First-principles data

Crystal, Space group, System, Method, Remark, Result, experimental value
TaPt, P4/nmm, "Pd_Pt, 1 in every 16 substituted", DFT (r2SCAN), -, lattice constant a 3.341 Å; lattice parameter c 5.977 Å; avg. dopant–NN distance (14 neighbors) 2.963 Å; change in cell volume per atom -0.122 %, -
ordered Sn0.125Si0.875, P2/m, -, DFT (r2SCAN), -, lattice constant a 6.850 Å; lattice constant b 3.944 Å; lattice parameter c 13.08 Å, -
ordered Si1.5Ge0.5C, P1, "In_Si (site 1 of 6), 1 in every 12 substituted", DFT (r2SCAN), -, lattice constant a 3.304 Å; lattice constant b 5.964 Å; lattice parameter c 8.947 Å; avg. dopant–NN distance (3 neighbors) 2.177 Å; change in cell volume per atom 3.530 %, -
chalcopyrite ZnSiP2, I-42d, -, hybrid DFT (HSE06), -, lattice constant a 5.403 Å; lattice parameter c 10.46 Å; calculated density 3.379 g cm⁻³; mean nearest-neighbour (NN) spacing 2.286 Å; average nearest-neighbor distance around Si (CN = 4) 2.254 Å, "a = 5.4, c = 10.44 Å, density = 3.393 g/cm³ (chalcopyrite, single crystal, 298 K, X-ray density)"
gamma′-Ni3Al, -, -, DFT (r2SCAN), -, lattice constant a 3.526 Å, a = 3.566 Å (L1_2)
Ag2Cu2O3, Fddd, "P_O (next to 4 Cu), 1 in every 12 substituted", DFT-PBEsol, -, lattice constant a 8.377 Å; lattice constant b 8.425 Å; lattice parameter c 10.68 Å; avg. dopant–NN distance (4 neighbors) 2.179 Å; change in cell volume per atom 3.447 %, -
TiMn2Al, P4/mmm, "Re_Mn, 1 in every 16 substituted", DFT-PBEsol, -, lattice constant a 4.092 Å; lattice parameter c 3.074 Å; avg. dopant–NN distance (8 neighbors) 2.586 Å; change in cell volume per atom 1.262 %, -
MgLaPdSi2, I-4m2, -, DFT (r2SCAN), -, lattice constant a 4.224 Å; lattice parameter c 10.84 Å, -
BaAu3Si, I4mm, -, DFT (r2SCAN), -, lattice constant a 4.702 Å; lattice parameter c 10.23 Å, -
Cu3AsS2Se2, Fmm2, "Sn substituting for As, 1 in 4", DFT (r2SCAN), -, lattice constant a 7.610 Å; lattice constant b 7.724 Å; lattice parameter c 10.87 Å; avg. dopant–NN distance (4 neighbors) 2.490 Å; change in cell volume per atom 1.285 %, -
SrY2S3, P-3m1, "P_S (next to 6 Y), 1 in every 12 substituted", DFT (r2SCAN), -, lattice constant a 4.011 Å; lattice parameter c 9.942 Å; avg. dopant–NN distance (6 neighbors) 2.730 Å; change in cell volume per atom 0.851 %, -
K2HfPoO6, Fm-3m, "Nb_Hf, 1 in every 4 substituted", DFT (r2SCAN), -, lattice constant a 8.220 Å; avg. dopant–NN distance (6 neighbors) 1.992 Å; change in cell volume per atom 0.453 %, -
NiIn6, P4/mmm, "Al_In (site 3 of 3), 1 in every 24 substituted", DFT (r2SCAN), "doubtful: the cells may differ in a second way, such as a distortion that only some of them made, so their differences needn't come from the stated change", lattice constant a 4.413 Å; lattice parameter c 8.344 Å; change in cell volume per atom -0.591 %, -
YZnGa5, P4/mmm, -, DFT (r2SCAN), -, lattice constant a 4.446 Å; lattice parameter c 6.681 Å, -
orthorhombic CaGe2O5, -, "Fe_Ge (6-fold site), 1 in every 8 substituted", DFT (r2SCAN), -, lattice constant a 7.336 Å; lattice constant b 8.282 Å; lattice parameter c 5.740 Å; avg. dopant–NN distance (6 neighbors) 1.934 Å; change in cell volume per atom 0.462 %, -
Ba2Ag3Al4Sn, C222, "Ge substituting for Al (site 3 of 3), 1 in 12", DFT (r2SCAN), -, lattice constant a 6.451 Å; lattice constant b 6.489 Å; lattice parameter c 11.57 Å; avg. dopant–NN distance (5 neighbors) 2.868 Å; change in cell volume per atom -0.005 %, -
Ba2AgIn2, C2/m, "Cd_In (3-fold site), 1 in every 12 substituted", DFT (r2SCAN), -, lattice constant a 12.79 Å; lattice constant b 5.326 Å; lattice parameter c 10.31 Å; avg. dopant–NN distance (3 neighbors) 2.911 Å; change in cell volume per atom -0.352 %, -
Ag2HgSiSe2Te2, C2, "Al_Hg, 1 in every 4 substituted", DFT (r2SCAN), -, lattice constant a 13.63 Å; lattice constant b 6.084 Å; lattice parameter c 6.035 Å; avg. dopant–NN distance (4 neighbors) 2.601 Å; change in cell volume per atom -0.296 %, -
Cs3PS3, R3m, -, hybrid DFT (HSE06), -, lattice constant a 11.15 Å; lattice parameter c 6.927 Å, -
Mg2C, Fm-3m, "Sn_Mg, 1 in every 32 substituted", DFT (r2SCAN), -, lattice constant a 5.437 Å; avg. dopant–NN distance (4 neighbors) 2.317 Å; change in cell volume per atom 0.789 %, -
HgZnTe2, Pmn21, "Se substituting for Te (next to 3 Hg and 1 Zn), 1 in 16", DFT (r2SCAN), -, lattice constant a 4.452 Å; lattice constant b 8.927 Å; lattice parameter c 6.323 Å; avg. dopant–NN distance (4 neighbors) 2.650 Å; change in cell volume per atom -1.172 %, -
NbRh, Pmma, "Ti_Nb (site 2 of 2), 1 in every 12 substituted", DFT (r2SCAN), "doubtful: the cells may differ in a second way, such as a distortion that only some of them made, so their differences needn't come from the stated change", lattice constant a 13.61 Å; lattice constant b 2.914 Å; lattice parameter c 4.733 Å, -
HfTi2SnS8, P3m1, -, r2SCAN+D3(BJ), -, lattice constant a 3.536 Å; lattice parameter c 23.48 Å, -
ordered W0.25Mo0.75S0.5Te1.5, Cm, -, r2SCAN+rVV10, -, lattice constant a 28.52 Å; lattice constant b 3.440 Å; lattice parameter c 5.952 Å, -
hcp Ag, P63/mmc, "Zr substituting for Ag, 1 in 36", DFT (r2SCAN), -, lattice constant a 2.913 Å; lattice parameter c 4.757 Å; avg. dopant–NN distance (12 neighbors) 2.930 Å; change in cell volume per atom 0.698 %, -
α-cristobalite GeO2, P41212, "Se substituting for Ge, 1 in 8", hybrid DFT (HSE06), -, lattice constant a 4.962 Å; lattice parameter c 7.640 Å; avg. dopant–NN distance (4 neighbors) 1.823 Å; change in cell volume per atom -0.090 %, -
Ir2CoPt, P4mm, -, DFT-PBEsol, -, lattice constant a 2.691 Å; lattice parameter c 7.420 Å; calculated density 19.73 g cm⁻³; mean nearest-neighbour (NN) spacing 2.609 Å; smallest interatomic separation 2.571 Å, -
TaNi5, Cmmm, "Hf_Ta, 1 in every 6 substituted", DFT (r2SCAN), -, lattice constant a 3.604 Å; lattice constant b 10.62 Å; lattice parameter c 3.621 Å; avg. dopant–NN distance (12 neighbors) 2.582 Å; change in cell volume per atom 0.558 %, -
ScAuZnIn, F-43m, "Hg_Zn, 1 in every 8 substituted", DFT (r2SCAN), -, lattice constant a 6.693 Å; avg. dopant–NN distance (8 neighbors) 2.944 Å; change in cell volume per atom 1.221 %, -
Hf6Zr2Mn, P-62m, -, DFT (r2SCAN), -, lattice constant a 8.252 Å; lattice parameter c 3.246 Å, -
tetragonal GeP, I4mm, -, DFT (r2SCAN), -, lattice constant a 3.535 Å; lattice parameter c 5.723 Å; calculated density 4.810 g cm⁻³; mean nearest-neighbour (NN) spacing 2.384 Å; smallest interatomic separation 2.384 Å, "a = 3.544, c = 5.581 Å (powder, X-ray diffraction), density = 4.9 g/cm³ (tetragonal high-pressure phase (distorted NaCl), quenched, X-ray density)"
CsCl-type ScRu, -, -, DFT (r2SCAN), -, lattice constant a 3.199 Å, a = 3.203 Å (CsCl type)